CuInTe2 (I-42d) was studied in r2SCAN+rVV10, where its average volume per atom equals 29.8 Å^3/atom. Experiment gives it a volume of 29.33 Å³/atom (diffraction).